When the tetragonal Pt₄NiCu₄(001) surface [I4/mmm, no. 139] (5.5 Å slab) is calculated with PBEsol, the DOS within ~0.2 eV of EF is 1.227 states/eV per atom, the spin polarisation of the electronic states near the Fermi level is -10.03 % and the maximum spin magnetic moment on a single atom is 0.975 μB.

When Nb2Pd [Fmmm] is calculated with r2SCAN, the calculated energy band gap is 0.00 eV.

When the (11-20) surface of FePd3 [R-3m] (5.4 Å film) is calculated with PBEsol, the net magnetic moment μ is 0.99 μ_B/atom.

When monoclinic AgCNS is calculated with HSE06, the calculated largest gap near EF is 3.518 eV and the calculated ε(lowest unoccupied) − ε(highest occupied) is 3.518 eV. Experiment gives AgCNS (C2/c) a band gap of 3.4 eV (powder, nanostructure, diffuse reflectance).

We ran PBEsol on the neutral copper interstitial in tetragonal MnSn₄Te₅ [I4, no. 79] (supercell of 30 atoms) (remark: not the ground state; doubtful: the moment doesn't fit the electron count, so bands are partly filled on this k-mesh) and found that its total spin moment ms of the cell is 14.78 μB and its maximum spin magnetic moment on a single atom is 4.310 μB.

We ran PET-OMat-S (machine-learned potential) on a bismuth dopant on a tin site in rhombohedral ordered CaSn₀.₇₅Ge₀.₂₅N₂ [R-3m, no. 166] (on 1 of 6 sublattice sites) and found that its energy of substitution is 2.37 eV.

When neutral interstitial tellurium in rhombohedral ordered Cd₀.₆₂₅Zn₀.₃₇₅Se₀.₇₅Te₀.₂₅ [R3m, no. 160] (48-atom supercell, referenced to the pure elements) is calculated with optB88-vdW (remark: doubtful: it includes the strain energy of another functional's geometry), the E_form is 1.69 eV.

When the cubic Ta₃Zn₂N(001) surface [P4₁32, no. 213] (6.9 Å slab) is calculated with GAM (remark: doubtful: it includes the strain energy of another functional's geometry), the surface formation energy is 2.99 J/m2.

When the tetragonal BaPd₂SnSb(100) surface [P4/nmm, no. 129] (7.0 Å slab) is calculated with PBEsol, the surface formation energy is 0.86 J/m2.

We ran HSE06 on Ga substituting for Hg in Mg3Cd2HgS6 [P3m1] (1 in 4) and found that its calculated largest gap near EF is 1.977 eV and its calculated ε(lowest unoccupied) − ε(highest occupied) is 0.000 eV.

We ran PBEsol on triclinic ordered Ta₁.₅Nb₀.₅S₅ [P1, no. 1] (remark: doubtful: the gap is so narrow that the bands may be inverted) and found that its electron band mass is 0.50 m_0.

When orthorhombic ordered Mg₀.₅Cd₀.₅Se₀.₂₅Te₀.₇₅ [Pmm2, no. 25] is calculated with DD-r2SCANH, the calculated largest gap near EF is 2.493 eV and the calculated ε(lowest unoccupied) − ε(highest occupied) is 2.493 eV.

When the rhombohedral Pt₃AuSb₈(0001) surface [R-3, no. 148] (11.3 Å slab) is calculated with HISS (remark: doubtful: it includes the strain energy of another functional's geometry), the surface formation energy is 1.30 J/m2.

When a titanium dopant on a vanadium site (site 4 of 4) in cubic V₁₅Rh [Pm-3m, no. 221] (on 1 of 30 sublattice sites) is calculated with SOGGA (remark: doubtful: it includes the strain energy of another functional's geometry), the energy of substitution is 0.26 eV.

When the neutral gold vacancy in orthorhombic AuAg₅In₂ [Pbam, no. 55] (supercell of 32 atoms) is calculated with HISS, the DOS within ~0.4 eV of EF is 0.246 states/eV per atom.

When the orthorhombic Mo₃CoNi₂Si₃(010) surface [Imm2, no. 44] (4.0 Å slab) is calculated with LDA, the work function φ is 4.96 eV.

We ran HSE06 on the tetragonal CsRu₂As₂(101) surface [I4/mmm, no. 139] (15.5 Å slab) and found that its work function φ is 3.95 eV.

When tetragonal Ti₂Ag [I4/mmm, no. 139] is calculated with LDA, the DOS within ~0.4 eV of EF is 0.836 states/eV per atom.

We ran optB88-vdW on a two-dimensional (2D) nanosheet of monoclinic HfTeSe₄ [C2/m, no. 12] (3L) and found that its electron band mass is 0.13 m_0.

We ran HSE12 on a lead dopant on a silver site in tetragonal CsAgO [I4/mmm, no. 139] (on 1 of 12 sublattice sites) and found that its calculated largest gap near EF is 1.844 eV, its calculated ε(lowest unoccupied) − ε(highest occupied) is 1.226 eV, its total spin moment ms of the cell is 1 μB and its maximum spin magnetic moment on a single atom is 0.077 μB.

We ran PET-MAD-S 1.6 (machine-learned potential) on tetragonal SnPb₃ [I-42d, no. 122] and found that its atomic volume is 31.4 Å3/atom.

We ran r2SCAN+D3(BJ) on monoclinic ordered Zr₀.₅Ti₀.₅Ag₄ [C2/m, no. 12] and found that its formation energy from the elements is 0.02 eV/atom.

When the tetragonal Hf₂Sn(101) surface [I4/mcm, no. 140] (12.9 Å slab) is calculated with LDA, the DOS within ~0.2 eV of EF is 0.599 states/eV per atom.

We ran r2SCAN on a niobium dopant on a tantalum site (site 3 of 3) in tetragonal Ta₅Ru₃ [P4/mmm, no. 123] (on 1 of 20 sublattice sites) and found that its a is 3.177 Å, its c-axis lattice parameter is 12.93 Å, its average of the 14 shortest interatomic distances from the doping site is 2.976 Å and its lattice volume change on a per-atom basis is 0.075 %.